First-principles data

## Li2Fe2Sb3O12 (P2)
DFT (r2SCAN) results
volume: 11.0 Å³ per atom

## AuBr (P4$_2$/ncm, no. 138)
r2SCAN+rVV10 results
net moment: 0.00 μB per atom

## TiScO$_3$ (R3c, no. 161)
DFT (r2SCAN) results
net moment: 0.20 μB per atom

## TlIBr$_2$ (R$\bar{3}$m, no. 166)
hybrid DFT (HSE06) results
calculated band gap: 2.33 eV

## Ni$_3$Mg$_2$Gd$_3$La (Amm2, no. 38)
DFT (r2SCAN) results
net moment: 0.83 μB per atom

## NaCl3 (P212121)
hybrid DFT (HSE06) results
calculated band gap: 4.09 eV

## GaMoW$_4$B$_2$ (I4/mcm, no. 140)
DFT (r2SCAN) results
volume: 12.8 Å³ per atom

## Na2Pb4V2O9 (C2)
r2SCAN+U results
remark: the magnetic order is undecided
largest atomic moment: 0.73 μB
magnetisation: 0.08 T
lead of parallel spins over the best other order: 0.0 meV per magnetic atom

## Ca$_2$Ge$_2$ICl$_5$ (P3m1, no. 156)
HSE06 with spin-orbit coupling results
overall share of the conduction edge's spins on one axis in HSE06: 50 %
valley splitting of the valence edge in HSE06: 0.000 meV
excess of the least direct gap over the band gap with spin-orbit coupling in HSE06: 0.00 eV

## Be$_2$BO$_3$Br (R32, no. 155)
r2SCAN+rVV10 results
net moment: 0.00 μB per atom

## WC-type TaC (P$\bar{6}$m2, no. 187)
DFT (r2SCAN) results
net moment: 0.33 μB per atom

## MnGeF$_6$ (R$\bar{3}$, no. 148)
DFT-PBEsol results
calculated least direct gap: 2.04 eV

## ZrCl$_3$ (Cmcm, no. 63)
r2SCAN+D4 results
density: 3.32 g/cm³
observed: ZrCl3 (phase not stated): density 3 g/cm³ (291 K)

## MnCrF5 (C2/c)
r2SCAN+U results
remark: the magnetic order is undecided
largest atomic moment: 4.17 μB
magnetisation: 1.03 T
lead of parallel spins over the best other order: 0.0 meV per magnetic atom

## RbTl3S4 (P4/mcc)
r2SCAN+rVV10 results
energy of formation: -0.56 eV per atom

## Ru$_2$CsO$_5$F (I4$_1$md, no. 109)
DFT (r2SCAN) results
largest atomic moment: 1.17 μB
magnetisation: 0.00 T
lead of parallel spins over the best other order: -192 meV per magnetic atom

## InBr (Fm$\bar{3}$m, no. 225)
r2SCAN+rVV10 results
volume: 35.1 Å³ per atom
observed: InBr (Cmcm): volume 32.67 Å³/atom (diffraction)

## CoCrO$_4$H$_2$ (Pmc2$_1$, no. 26)
r2SCAN+U+rVV10 results
largest atomic moment: 2.41 μB
magnetisation: 0.00 T
lead of parallel spins over the best other order: -13 meV per magnetic atom

## ULu$_2$O$_6$ (P4$_2$/mnm, no. 136)
DFT-PBE results
net moment: 0.00 μB per atom

## pyrite-type SiN$_2$
evGW0 results
calculated band gap: 7.46 eV

## NH$_4$HPCl$_3$ (P$\bar{1}$, no. 2)
r2SCAN+D4 results
calculated least direct gap: 3.07 eV

## CuTi$_3$ (Pm$\bar{3}$n, no. 223)
DFT-PBE results
net moment: 0.00 μB per atom

## Se6Br3Cl (P1)
r2SCAN+D4 results
density: 4.24 g/cm³
energy above competing phases: 29 meV/atom

## SiCl$_3$ (C2/m, no. 12)
hybrid DFT (HSE06) results
calculated least direct gap: 6.23 eV